Computed values

FeCoNi2B4 (Pm)
functional: PBE
lattice constant a: 3.926 Å
lattice constant b: 3.008 Å
lattice constant c: 5.370 Å
density: 7.211 g/cm³
mean distance to the nearest neighbour: 1.958 Å
β of the conventional cell: 90.04 °

Mg2GeO4 (P-3m1), uniaxial strain ε = +0.8% along [11-20]
functional: PBE
hole mass (harmonic mean over directions): 4.481 m_e
energy relative to the unstrained cell: 0.213 meV/atom
uniaxial stress, positive in tension: 0.948 GPa

ordered RbSn0.5Ge0.5Br3 (P4/mmm)
functional: PBEsol+D3
energy of formation: -1.5 eV/atom

KTiOS (Pmm2)
functional: LAK
remark: doubtful: it includes the strain energy of another functional's geometry
energy of formation: -2.0 eV/atom

GaBP2 (P-4m2)
functional: PBE
volume: 16 Å³/atom

Ca2Cd2O3S (P4/mmm)
functional: PBE
volume: 16 Å³/atom

Si2CGe (Cm), (001) plane strained biaxially by -1.5%, remaining dimensions unchanged
functional: rVV10
remark: doubtful
energy relative to the unstrained cell: 3.573 meV/atom

Si (Pm-3m), at 10 GPa
functional: PBE
volume: 15 Å³/atom
experiment: Si (Fd-3m) at ambient pressure: volume = 20.02 Å³/atom (diffraction)